PET-OMAD-S (machine-learned potential) run on ordered InSb0.75As0.25 in P-43m finished: polycrystalline shear wave velocity = 1.909 km s⁻¹, Debye temperature from elastic constants = 198.0 K
HSE06@PBE run on 1T-platinum disulfide, freestanding sheet, 2 monolayers finished: calculated band gap = 1.6 eV; vs expt.: PtS2 (1T layered, P-3m1): band gap = 1.03 eV (few layers, film, 3.8 nm, 77 K, STS)
SevenNet-0 (machine-learned potential) run on PtZn2 in Fm-3m, Au substituting for Pt, 1 in 8 finished: substitution energy = 0.4 eV
mBJ run on O2Sc2Se in I4/mmm, neutral native Se interstitial (Se_i), 25-atom supercell finished: calculated largest spacing between adjacent energy levels near the Fermi level = 1.506 eV, calculated occupied-unoccupied gap = 1.506 eV
PET-OMat-S (machine-learned potential) run on Bi2Ir in P21/c finished: cell volume per atom = 26 Å³ per atom
HSE06+D3(BJ) run on ordered CuIn0.5Al0.5O2 in Pnnm, neutral In vacancy (V_In), 32-atom supercell finished: calculated largest spacing between adjacent energy levels near the Fermi level = 0.753 eV, calculated occupied-unoccupied gap = 0.000 eV, net μ_spin per cell = 3 μB, largest on-site spin moment = 0.412 μB
rSCAN run on Fe2P-type Pt2Ge in P-62m finished: near-Fermi-level density of states (DOS, window half-width ≈ 0.4 eV) = 0.219 states/eV per atom
DFT-r2SCAN run on AlAs3Ga2 in Imm2, (010) facet, 12.1 Å thick layer finished: ⟨dNN⟩ = 2.435 angstrom, film thickness measured between the outermost atomic centers = 10.47 angstrom, smallest interatomic separation = 2.420 angstrom
DFT-PBEsol run on AsGa3PSb in P1 finished: mixing energy relative to Ga3As2Sb and Ga3P2Sb in the Imm2 structure = 1.668 meV atom⁻¹
rSCAN run on MoO4Ta in Pm, freestanding sheet, 2 monolayers finished: near-Fermi-level density of states (DOS, window half-width ≈ 0.2 eV) = 0.294 states/eV per atom
DFT-r2SCAN run on Y2ScInN4 in I-4m2, (100) surface, 12.0 Å film finished: specific surface energy = 1.1 J m⁻²
DFT (LDA) run on W3MoSe8 in P-6m2 finished: calculated largest spacing between adjacent energy levels near the Fermi level = 0.863 eV, calculated occupied-unoccupied gap = 0.863 eV
PBE+D3(BJ) run on ordered Al0.25Ga0.75Te0.5Se0.25S0.25 in P3m1 finished: average electron effective mass = 0.16 m0
DFT-r2SCAN run on Ca2F6Sr in I4/mmm, neutral Sr vacancy (V_Sr), 36-atom supercell finished: net μ_spin per cell = 2 μB, largest on-site spin moment = 0.206 μB
HSEsol run on TiHfTaNbO8 in P-1 finished: magnetization M = 0.2 μB/atom
PBE+D3(BJ) run on ordered MoSSe0.25Te0.75 in Pm, neutral Te vacancy (V_Te) (site 3 of 3), 24-atom supercell finished: calculated occupied-unoccupied gap = 0.190 eV
DFT-PBE run on rock-salt InAs in Fm-3m finished: lattice parameter a = 5.739 angstrom, density ρ = 6.667 g/cm3, ⟨dNN⟩ = 2.870 angstrom, smallest interatomic separation = 2.870 angstrom; vs expt.: InAs (sphalerite, F-43m): density = 5.66 g/cm³
DFT-PBE run on lithium gallium telluride in R3m, (11-20) facet, 15.4 Å thick layer finished: ⟨dNN⟩ = 2.604 angstrom, film thickness measured between the outermost atomic centers = 14.56 angstrom, smallest interatomic separation = 2.489 angstrom
DFT (LDA) run on S2SiTa2 in R-3m finished: near-Fermi-level density of states (DOS, window half-width ≈ 0.2 eV) = 0.361 states/eV per atom
PET-MAD-S 1.6 (machine-learned potential) run on ordered InAs0.5P0.25Sb0.25 in P-42m finished: shear modulus (VRH average) = 23.69 GPa, polycrystalline Young's modulus (Hill) = 62.02 GPa, highest zone-center phonon frequency of the computed cell = 284.2 cm^-1, mixing energy relative to In4P3Sb and In4As3Sb in the P-43m structure = 0.441 meV atom⁻¹, Poisson's ratio (Voigt–Reuss–Hill average) = 0.309, empirical Vickers hardness estimate = 3.577 GPa
DFT-PBE run on CdS in P63mc finished: lattice parameter a = 4.192 angstrom, unit cell dimension c = 27.36 angstrom
r2SCAN+rVV10 run on anti-NiAs-type niobium nitride, (10-10) facet, 5.2 Å thick layer finished: work function Φ = 3.7 eV; vs expt.: NbN (phase not stated): work function = 3.92 eV
DFT-HSE06 run on Br3CsV in P63/mmc (remark: not the ground state) finished: calculated largest spacing between adjacent energy levels near the Fermi level = 3.360 eV, calculated occupied-unoccupied gap = 3.360 eV, largest on-site spin moment = 2.669 μB; vs expt.: ordered moment = 1.8 μB (CsNiCl3 type, for V, extrapolated to 0 K, neutron diffraction)
DFT-PBEsol run on Y2CH2 in P-3m1, (11-20) facet, 3.6 Å thick layer finished: film thickness measured between the outermost atomic centers = 1.883 angstrom, smallest interatomic separation = 2.133 angstrom
DFT-PBE run on Hf4PtS8SeTe, freestanding sheet finished: ⟨dNN⟩ = 2.537 angstrom, z_max − z_min of the atomic positions = 3.652 angstrom, lattice parameter a = 3.685 angstrom, cell length b = 31.14 angstrom, average distance d_avg from Se to the 3 nearest atoms = 2.670 angstrom, average distance d_avg from Te to the 3 nearest atoms = 2.909 angstrom
PET-OMAD-S (machine-learned potential) run on Pd2TiZn in P4/mmm finished: formation energy from the elements = -0.6 eV atom⁻¹
DFT-r2SCAN run on GaTi2, thin (10-10)-oriented layer, thickness ~8 Å, Ag replacing the outermost Ga atoms finished: work function Φ = 3.6 eV
PBE+D3(BJ)+SOC run on ordered ZnSe0.5S0.5 in P-4m2 finished: calculated band gap = 1.7 eV
DFT-PBEsol run on Bh CoPt in P-6m2, (11-20) surface, 8.0 Å film finished: magnetization M = 1.2 μB/atom
DFT-r2SCAN run on CoNb4Si in P4/mcc finished: near-Fermi-level density of states (DOS, window half-width ≈ 0.4 eV) = 0.830 states/eV per atom
DFT-PBE run on ordered Mg0.5Zn0.5O in P-4m2 finished: compression modulus = 122 GPa
HSE06@PBE run on Br4PbSn in C2/m, freestanding sheet, 1L nanosheet finished: IP = 7.0 eV